DFT results

At the r2SCAN level, cubic magnesium plumbide (Fm3̄m, No. 225) shows a volume per atom of 26 A^3/atom. Experiment gives it a volume of 26.62 Å³/atom (diffraction).